With DFT-PBEsol, we obtain for orthorhombic LiMnO2 (lithium manganese(III) oxide) (Fddd) a hole mass (harmonic mean over directions) of 2.235 m_e and a largest spin moment on one atom of 3.427 μB. Measurements on LiMnO2 (Pmmn) find an ordered moment of 3.69 μB (for Mn, 11 K, neutron powder diffraction).
Calculations on an isolated sheet of GaTe (gallium telluride) with PW91 yield a hole mass (harmonic mean over directions) of 2.248 m_e.
With DFT-PBEsol, we obtain for trigonal ScYAl2O6 (P-3m1) (+1.6% (11-20) biaxial strain) a hole mass (harmonic mean over directions) of 1.171 m_e, an energy relative to the unstrained cell of 5.216 meV/atom and a mean in-plane stress, positive in tension of 4.872 GPa.
With rev-vdW-DF2, we obtain for rhombohedral PbSnI4 (R-3m) (+1.5% (0001) biaxial strain, out-of-plane dimension fixed) (remark: doubtful) a hole mass (harmonic mean over directions) of 1.119 m_e.
Calculations on tetragonal Zr3HfO8 (P4/mmm) (P = 6 GPa) with PBE+rVV10L (remark: doubtful) yield a hole mass (harmonic mean over directions) of 0.710 m_e.
Calculations on rhombohedral ScAlN2 (R-3m) (-1% (10-10) biaxial strain) with rev-vdW-DF2 yield a hole mass (harmonic mean over directions) of 0.480 m_e, an energy relative to the unstrained cell of 3.208 meV/atom and a mean in-plane stress, positive in tension of -5.205 GPa.
Calculations on orthorhombic YAl3InN5 (Imm2) (with the lattice vectors of YSc3InN5) with DFT-PBEsol (remark: doubtful) yield a hole mass (harmonic mean over directions) of 0.347 m_e.
With DFT-PBE, we obtain for rhombohedral Mg2Zn3O5 (R-3m) (P = 3 GPa) a hole mass (harmonic mean over directions) of 1.208 m_e.
Calculations on trigonal TiO2 (titanium dioxide) (P3_121) (-0.5% strain applied along the [11-20] axis) with PBE+U (remark: doubtful) yield a hole mass (harmonic mean over directions) of 1.727 m_e. Experiment gives unstrained TiO2 (anatase, I41/amd) a hole mass of 0.8 m_e.
With DFT-PBE, we obtain for trigonal Mg3CdZn2O6 (P3m1) (-0.5% strain applied along the [11-20] axis) a hole mass (harmonic mean over directions) of 0.828 m_e, an energy relative to the unstrained cell of 0.119 meV/atom and a uniaxial stress, positive in tension of -0.539 GPa.
With DFT (LDA), we obtain for rhombohedral InGaAl2P4 (R3m) (ε = +1.5% along [0001], all other strain components zero) a hole mass (harmonic mean over directions) of 0.329 m_e.
Calculations on NiSnTa2O8 (C2/m) with DFT (LDA) (remark: doubtful) yield a hole mass (harmonic mean over directions) of 8.001 m_e.
Calculations on orthorhombic ZrP2S6 (Fdd2) with GLLB-SC yield a hole mass (harmonic mean over directions) of 1.748 m_e.
With DFT-PBEsol, we obtain for tetragonal Sr3Ti2SnO9 (P4/mmm) (-1.6% strain applied along the [001] axis) (remark: doubtful) a hole mass (harmonic mean over directions) of 1.116 m_e.
Calculations on orthorhombic MgGaAlO4 (Imma) (+3% (001) biaxial strain, out-of-plane dimension fixed) with DFT-PBEsol yield a hole mass (harmonic mean over directions) of 1.633 m_e, an energy relative to the unstrained cell of 20.13 meV/atom and a mean in-plane stress, positive in tension of 10.48 GPa.
With DFT-PBE, we obtain for monoclinic SnSi7C8 (Pm) a hole mass (harmonic mean over directions) of 0.667 m_e.
With DFT (r2SCAN), we obtain for tetragonal Cu2PbGeS4 (I-4) (-1.2% (001) biaxial strain) a hole mass (harmonic mean over directions) of 0.835 m_e, an energy relative to the unstrained cell of 1.126 meV/atom and a mean in-plane stress, positive in tension of -0.710 GPa.
Calculations on hexagonal diamond Si (P63/mmc) with DFT-PBEsol yield a hole mass (harmonic mean over directions) of 0.263 m_e. When Si (Fd-3m) is measured, the hole mass is 0.49 m_e (300 K).
Calculations on rhombohedral Sc2InGaO6 (R3) with DFT-PBE yield a hole mass (harmonic mean over directions) of 1.811 m_e, a shear modulus (Hill average) of 70.28 GPa, a Young's modulus (Hill average) of 185.3 GPa, an elastic constant C11 of 287.8 GPa and an elastic constant C12 of 145.6 GPa.
Calculations on orthorhombic LaHfNO2 (Pmma) (P = 6 GPa) with DFT-PBEsol yield a hole mass (harmonic mean over directions) of 0.570 m_e.
With LAK, we obtain for LiBiV4O12 (P-1) (at 10 GPa) (remark: doubtful) a hole mass (harmonic mean over directions) of 0.851 m_e.
Calculations on Ga4PAs3 (Cm) with PBE+D3(BJ) yield a hole mass (harmonic mean over directions) of 0.108 m_e.
Calculations on KFeCr2O8 (C2/m) (-1% biaxial strain in the (001) plane) with DFT-PBE yield a hole mass (harmonic mean over directions) of 2.744 m_e, a largest spin moment on one atom of 3.876 μB, an energy relative to the unstrained cell of 1.032 meV/atom and a mean in-plane stress, positive in tension of -0.833 GPa.
Calculations on trigonal InAlSb2 (P3m1) (+2% strain applied along the [11-20] axis) with DFT-PBEsol yield a hole mass (harmonic mean over directions) of 0.070 m_e, an energy relative to the unstrained cell of 2.532 meV/atom and a uniaxial stress, positive in tension of 1.270 GPa.
Calculations on Zr3Si3N8 (R3) (-1.5% biaxial strain in the (0001) plane) with DFT-PBEsol yield a hole mass (harmonic mean over directions) of 1.456 m_e, an energy relative to the unstrained cell of 5.897 meV/atom and a mean in-plane stress, positive in tension of -5.379 GPa.
With MS2, we obtain for In2AlP2As (P3m1) a hole mass (harmonic mean over directions) of 0.202 m_e.
Calculations on an isolated sheet of HfO2 (hafnium oxide) with LAK yield a hole mass (harmonic mean over directions) of 1.608 m_e.
Calculations on Mg2Zn2TeSe3 (Fmm2) with mBJ yield a hole mass (harmonic mean over directions) of 0.530 m_e.
Calculations on orthorhombic ScB3N4 (Imm2) (P = 3 GPa) with mBJ (remark: doubtful) yield a hole mass (harmonic mean over directions) of 0.886 m_e.
Calculations on orthorhombic CsCuS2 (Cmcm) with DFT (r2SCAN) yield a hole mass (harmonic mean over directions) of 2.369 m_e.
Calculations on Ga5AlN6 (R3) with DFT-PBEsol yield a hole mass (harmonic mean over directions) of 0.469 m_e.
With PBE+D3, we obtain for monoclinic Cd5Pb3Te8 (Cm) (with the lattice vectors of Cd5Hg3Te8) a hole mass (harmonic mean over directions) of 0.484 m_e.